DFT results

Boltzmann equation in r2SCAN+rVV10 predicts that ZnBeSe2 (I-42d) (temperature: 300, grain: 20) has an average κL at 300 K (BTE, r2SCAN) of 18.56 W/(m K), a κ_lat along the lowest-conductivity axis (T = 300 K, BTE, r²SCAN) of 18.18 W/(m K), a lattice thermal conductivity anisotropy ratio κ_max/κ_min at 300 K (BTE, r2SCAN) of 1.03, an average phonon linewidth-to-frequency ratio at 300 K from the Boltzmann transport equation with r2SCAN of 0.50 %, a coherence fraction κC/(κP + κC) at 300 K from r2SCAN BTE calculations of 1.00 % and an orientationally averaged lattice contribution to the thermal conductivity for a crystallite size of 20 nm at 300 K (vdW-corrected r2SCAN) of 3.6 W/(m K).
Boltzmann equation in r2SCAN+rVV10 gives InRbSb4 (C2, no. 5) (temperature: 300) an average κL at 300 K (BTE, r2SCAN) of 0.82 W/(m K), a κ_lat along the lowest-conductivity axis (T = 300 K, BTE, r²SCAN) of 0.34 W/(m K), a lattice thermal conductivity anisotropy ratio κ_max/κ_min at 300 K (BTE, r2SCAN) of 3.92, an average phonon linewidth-to-frequency ratio at 300 K from the Boltzmann transport equation with r2SCAN of 2.50 % and a coherence fraction κC/(κP + κC) at 300 K from r2SCAN BTE calculations of 5.00 %.
Boltzmann equation in r2SCAN+rVV10 gives CdIn2SnP4 (I-42m) (temperature: 300) an average κL at 300 K (BTE, r2SCAN) of 26.45 W/(m K), a κ_lat along the lowest-conductivity axis (T = 300 K, BTE, r²SCAN) of 26.18 W/(m K), a lattice thermal conductivity anisotropy ratio κ_max/κ_min at 300 K (BTE, r2SCAN) of 1.02, a mean fractional phonon linewidth ⟨Γ/ω⟩ at T = 300 K from vdW-corrected r²SCAN of 0.4 % and a coherence fraction κC/(κP + κC) at 300 K from r2SCAN BTE calculations of 0.32 %.
Boltzmann equation in r2SCAN+rVV10 gives Ge5SeTe4 (R3m, no. 160) (temperature: 300) an average κL at 300 K (BTE, r2SCAN) of 2.05 W/(m K), a κ_lat along the lowest-conductivity axis (T = 300 K, BTE, r²SCAN) of 1.21 W/(m K), a lattice thermal conductivity anisotropy ratio κ_max/κ_min at 300 K (BTE, r2SCAN) of 2.04, an average phonon linewidth-to-frequency ratio at 300 K from the Boltzmann transport equation with r2SCAN of 2.71 % and a coherence fraction κC/(κP + κC) at 300 K from r2SCAN BTE calculations of 14.42 %.
Boltzmann equation in r2SCAN gives PdPtS2 (Pmmm, no. 47) (temperature: 300) an average κL at 300 K (BTE, r2SCAN) of 51.01 W/(m K), a κ_lat along the lowest-conductivity axis (T = 300 K, BTE, r²SCAN) of 41.53 W/(m K), a lattice thermal conductivity anisotropy ratio κ_max/κ_min at 300 K (BTE, r2SCAN) of 1.63, a r2SCAN average phonon linewidth-to-frequency ratio at 300 K of 0.3 % and a coherence fraction κC/(κP + κC) at 300 K from r2SCAN BTE calculations of 0.10 %.
Boltzmann equation in r2SCAN+rVV10 gives LiAlSi3As4 (Pmc21) (temperature: 300) an average κL at 300 K (BTE, r2SCAN) of 8.42 W/(m K), a κ_lat along the lowest-conductivity axis (T = 300 K, r2SCAN+rVV10) of 1.02 W/(m K), a κL,max/κL,min (r2SCAN+vdW, 300 K) of 12.8, a mean fractional phonon linewidth ⟨Γ/ω⟩ at T = 300 K from vdW-corrected r²SCAN of 1.7 % and a coherence fraction κC/(κP + κC) at 300 K from r2SCAN BTE calculations of 1.63 %.
Boltzmann equation in r2SCAN gives O8Pd3Sn (P2/m, no. 10) (temperature: 300) an average κL at 300 K (BTE, r2SCAN) of 50.92 W/(m K), a r2SCAN average phonon linewidth-to-frequency ratio at 300 K of 0.4 % and a coherence fraction κC/(κP + κC) at 300 K from r2SCAN BTE calculations of 1.53 %.
Boltzmann equation in r2SCAN predicts that BC14NSi16 (Pmm2, no. 25) (temperature: 300, grain: 20) has an average κL at 300 K (BTE, r2SCAN) of 264.52 W/(m K), a κ_lat along the lowest-conductivity axis (T = 300 K, BTE, r²SCAN) of 240.61 W/(m K), a lattice thermal conductivity anisotropy ratio κ_max/κ_min at 300 K (BTE, r2SCAN) of 1.15 and an isotropically averaged lattice contribution to the thermal conductivity for a crystallite size of 20 nm at 300 K (DFT, r2SCAN) of 26.7 W/(m K).
Boltzmann equation in r2SCAN predicts that As3B4CuS2 (I-4m2, no. 119) (temperature: 300) has an average κL at 300 K (BTE, r2SCAN) of 25.07 W/(m K), a κ_lat along the lowest-conductivity axis (T = 300 K, r²SCAN) of 10.77 W/(m K), a ratio of the largest to the smallest principal lattice thermal conductivity at 300 K calculated with r2SCAN of 3, a r2SCAN average phonon linewidth-to-frequency ratio at 300 K of 0.8 % and a coherence fraction κC/(κP + κC) at 300 K from r2SCAN BTE calculations of 0.80 %.
Boltzmann equation in r2SCAN+rVV10 gives Te8S (C2) (temperature: 300) (remark: relaxed again to a volume 8% smaller than its try's) an average κL at 300 K (BTE, r2SCAN) of 1.10 W/(m K), a κ_lat along the lowest-conductivity axis (T = 300 K, BTE, r²SCAN) of 0.80 W/(m K), a lattice thermal conductivity anisotropy ratio κ_max/κ_min at 300 K (BTE, r2SCAN) of 2.06, an average phonon linewidth-to-frequency ratio at 300 K from the Boltzmann transport equation with r2SCAN of 2.59 % and a coherence fraction κC/(κP + κC) at 300 K from r2SCAN BTE calculations of 7.87 %.
Boltzmann equation in r2SCAN predicts that InLiSb4 (Pnma, no. 62) (temperature: 300) has an average κL at 300 K (BTE, r2SCAN) of 0.96 W/(m K), a κ_lat along the lowest-conductivity axis (T = 300 K, BTE, r²SCAN) of 0.38 W/(m K), a lattice thermal conductivity anisotropy ratio κ_max/κ_min at 300 K (BTE, r2SCAN) of 5.16, an average phonon linewidth-to-frequency ratio at 300 K from the Boltzmann transport equation with r2SCAN of 4.48 % and a coherence fraction κC/(κP + κC) at 300 K from r2SCAN BTE calculations of 9.95 %.
Boltzmann equation in r2SCAN gives BiCoTh (F-43m, no. 216) (temperature: 300) an average κL at 300 K (BTE, r2SCAN) of 11.92 W/(m K), a κ_lat along the lowest-conductivity axis (T = 300 K, BTE, r²SCAN) of 11.92 W/(m K), a lattice thermal conductivity anisotropy ratio κ_max/κ_min at 300 K (BTE, r2SCAN) of 1.00, an average phonon linewidth-to-frequency ratio at 300 K from the Boltzmann transport equation with r2SCAN of 1.60 % and a coherence fraction κC/(κP + κC) at 300 K from r2SCAN BTE calculations of 2.00 %.
Boltzmann equation in r2SCAN gives CoRu3Sb9Te3 (R3, no. 146) (temperature: 300, grain: 50) an average κL at 300 K (BTE, r2SCAN) of 10.98 W/(m K), a κ_lat along the lowest-conductivity axis (T = 300 K, BTE, r²SCAN) of 10.76 W/(m K), a lattice thermal conductivity anisotropy ratio κ_max/κ_min at 300 K (BTE, r2SCAN) of 1.06, an average phonon linewidth-to-frequency ratio at 300 K from the Boltzmann transport equation with r2SCAN of 0.33 %, a coherence fraction κC/(κP + κC) at 300 K from r2SCAN BTE calculations of 0.82 % and an isotropically averaged lattice contribution to the thermal conductivity for a crystallite size of 50 nm at 300 K (DFT, r2SCAN) of 3.2 W/(m K).
Boltzmann equation in r2SCAN gives Ge3P4 (Pnma, no. 62) (temperature: 300) an average κL at 300 K (BTE, r2SCAN) of 20.53 W/(m K), a κ_lat along the lowest-conductivity axis (T = 300 K, r²SCAN) of 3.84 W/(m K), a ratio of the largest to the smallest principal lattice thermal conductivity at 300 K calculated with r2SCAN of 12.3, a r2SCAN average phonon linewidth-to-frequency ratio at 300 K of 0.3 % and a coherence fraction κC/(κP + κC) at 300 K from r2SCAN BTE calculations of 0.30 %.
Boltzmann equation in r2SCAN+rVV10 gives YIn11N12 (Cm) (temperature: 300, grain: 20) an average κL at 300 K (BTE, r2SCAN) of 59.40 W/(m K), a κ_lat along the lowest-conductivity axis (T = 300 K, BTE, r²SCAN) of 55.92 W/(m K), a lattice thermal conductivity anisotropy ratio κ_max/κ_min at 300 K (BTE, r2SCAN) of 1.13, an average phonon linewidth-to-frequency ratio at 300 K from the Boltzmann transport equation with r2SCAN of 0.25 % and an orientationally averaged lattice contribution to the thermal conductivity for a crystallite size of 20 nm at 300 K (vdW-corrected r2SCAN) of 9.05 W/(m K).
Boltzmann equation in r2SCAN predicts that Be2O4Si (I-42d, no. 122) (temperature: 300, grain: 20) has an average κL at 300 K (BTE, r2SCAN) of 85.17 W/(m K), a κ_lat along the lowest-conductivity axis (T = 300 K, BTE, r²SCAN) of 84.28 W/(m K), a lattice thermal conductivity anisotropy ratio κ_max/κ_min at 300 K (BTE, r2SCAN) of 1.02, an average phonon linewidth-to-frequency ratio at 300 K from the Boltzmann transport equation with r2SCAN of 0.31 %, a coherence fraction κC/(κP + κC) at 300 K from r2SCAN BTE calculations of 0.73 % and an isotropically averaged lattice contribution to the thermal conductivity for a crystallite size of 20 nm at 300 K (DFT, r2SCAN) of 18.1 W/(m K).
Boltzmann equation in r2SCAN gives Mg3ZnO4 (Pm-3m) (temperature: 300) an average κL at 300 K (BTE, r2SCAN) of 22.72 W/(m K), a κ_lat along the lowest-conductivity axis (T = 300 K, r²SCAN) of 22.7 W/(m K), a lattice thermal conductivity anisotropy ratio κ_max/κ_min at 300 K (BTE, r2SCAN) of 1.00, an average phonon linewidth-to-frequency ratio at 300 K from the Boltzmann transport equation with r2SCAN of 1.52 % and a coherence fraction κC/(κP + κC) at 300 K from r2SCAN BTE calculations of 2.75 %.
Boltzmann equation in r2SCAN gives Al2La2O7Ra (I4/mmm, no. 139) (temperature: 300) an average κL at 300 K (BTE, r2SCAN) of 5.31 W/(m K), a κ_lat along the lowest-conductivity axis (T = 300 K, r²SCAN) of 4.30 W/(m K), a lattice thermal conductivity anisotropy ratio κ_max/κ_min at 300 K (BTE, r2SCAN) of 1.34, an average phonon linewidth-to-frequency ratio at 300 K from the Boltzmann transport equation with r2SCAN of 3.33 % and a coherence fraction κC/(κP + κC) at 300 K from r2SCAN BTE calculations of 9.65 %.
Boltzmann equation in r2SCAN gives InF3 (Cmcm) (temperature: 300) an average κL at 300 K (BTE, r2SCAN) of 2.12 W/(m K), a κ_lat along the lowest-conductivity axis (T = 300 K, BTE, r²SCAN) of 1.74 W/(m K), a lattice thermal conductivity anisotropy ratio κ_max/κ_min at 300 K (BTE, r2SCAN) of 1.47, a r2SCAN average phonon linewidth-to-frequency ratio at 300 K of 5.0 % and a relative coherence contribution to the lattice thermal conductivity at 300 K (r2SCAN) of 21 %.
Boltzmann equation in r2SCAN gives LiAlO2 (P-4m2) (temperature: 300, grain: 20) an average κL at 300 K (BTE, r2SCAN) of 81.05 W/(m K), a κ_lat along the lowest-conductivity axis (T = 300 K, BTE, r²SCAN) of 31.36 W/(m K), a lattice thermal conductivity anisotropy ratio κ_max/κ_min at 300 K (BTE, r2SCAN) of 3.38, an average phonon linewidth-to-frequency ratio at 300 K from the Boltzmann transport equation with r2SCAN of 0.44 %, a coherence fraction κC/(κP + κC) at 300 K from r2SCAN BTE calculations of 0.21 % and an isotropically averaged lattice contribution to the thermal conductivity for a crystallite size of 20 nm at 300 K (DFT, r2SCAN) of 23.7 W/(m K). Measurements on LiAlO2 (P41212) find a thermal conductivity of 13.5 W/(m K) (300 K, experimental value quoted from Ortiz et al.).
Boltzmann equation in r2SCAN+rVV10 gives Cd2AuGaTe4 (I-42m) (temperature: 300) an average κL at 300 K (BTE, r2SCAN) of 0.62 W/(m K), a κ_lat along the lowest-conductivity axis (T = 300 K, BTE, r²SCAN) of 0.57 W/(m K), a lattice thermal conductivity anisotropy ratio κ_max/κ_min at 300 K (BTE, r2SCAN) of 1.13, an average phonon linewidth-to-frequency ratio at 300 K from the Boltzmann transport equation with r2SCAN of 6.85 % and a coherence fraction κC/(κP + κC) at 300 K from r2SCAN BTE calculations of 17.90 %.
Boltzmann equation in r2SCAN predicts that MgZn3O4 (P-43m) (temperature: 300) has an average κL at 300 K (BTE, r2SCAN) of 34.42 W/(m K), a κ_lat along the lowest-conductivity axis (T = 300 K, r²SCAN) of 34.4 W/(m K), a lattice thermal conductivity anisotropy ratio κ_max/κ_min at 300 K (BTE, r2SCAN) of 1.00, an average phonon linewidth-to-frequency ratio at 300 K from the Boltzmann transport equation with r2SCAN of 1.03 % and a coherence fraction κC/(κP + κC) at 300 K from r2SCAN BTE calculations of 1.30 %.
Boltzmann equation in r2SCAN+rVV10 gives BeMgSe2 (I-42d, no. 122) (temperature: 300) an average κL at 300 K (BTE, r2SCAN) of 18.59 W/(m K), a κ_lat along the lowest-conductivity axis (T = 300 K, r2SCAN+rVV10) of 17 W/(m K), a lattice thermal conductivity anisotropy ratio κ_max/κ_min at 300 K (BTE, r2SCAN) of 1.14, an average phonon linewidth-to-frequency ratio at 300 K from the Boltzmann transport equation with r2SCAN of 0.60 % and a coherence fraction κC/(κP + κC) at 300 K from r2SCAN BTE calculations of 1.00 %.
Boltzmann equation in r2SCAN predicts that HfO4Sn (P2/c, no. 13) (temperature: 300) has an average κL at 300 K (BTE, r2SCAN) of 15.79 W/(m K), a κ_lat along the lowest-conductivity axis (T = 300 K, r²SCAN) of 12.5 W/(m K), a lattice thermal conductivity anisotropy ratio κ_max/κ_min at 300 K (BTE, r2SCAN) of 1.44, an average phonon linewidth-to-frequency ratio at 300 K from the Boltzmann transport equation with r2SCAN of 1.09 % and a coherence fraction κC/(κP + κC) at 300 K from r2SCAN BTE calculations of 2.00 %.